Calculated properties

formula  symmetry  system  measured  method  remark  low-frequency dielectric constant
2H-tungsten diselenide  P63/mmc  ε_biax = +3% in the (0001) plane, all other strains zero  unstrained WSe2 (P63/mmc): static permittivity 9 (along c)  PBE+D3(BJ)  doubtful  13.4
rutile magnesium fluoride  -  Pnnm before geometry optimization  static permittivity 5.29 (at 300 K, by the two-fluid substitution method, on a polycrystal)  DFT (LDA)  -  5.0
Sn3SiC4  P-43m  -0.8% biaxial strain in the (001) plane  -  DFT (LDA)  -  12.7
antifluorite lithium selenide  Fm-3m  -  -  DFT-PBE  -  8.2
CdI2-type nickel dioxide  -  -  -  PBE+D3(BJ)  doubtful  15.6
SnSiO4  Cmmm  under biaxial strain of -3% in the (001) plane  -  DFT-PBE  -  15.3
MgO (magnesium oxide)  Fm-3m  under biaxial strain of +1.2% in the (111) plane  unstrained MgO (periclase, Fm-3m): static permittivity 9.8  DFT-PBE  -  11.4
B1 silver chloride  -  -  static permittivity 11.2 (293 K, at 10 kHz)  DFT-PBEsol  -  12.2
1T-tin disulfide  -  -  static permittivity 6.2 (along c)  PBE+D3(BJ)  -  15.4
CdHgCl4  C2/m  -  -  PBE+D3(BJ)  -  8.3
Li2CdSiS4  I-4  uniaxial strain ε = -1% along [001]  -  DFT-PBE  -  8.0
ScAlN2  P4/mmm  -1% biaxial strain in the (001) plane  -  DFT-PBE  doubtful  334.1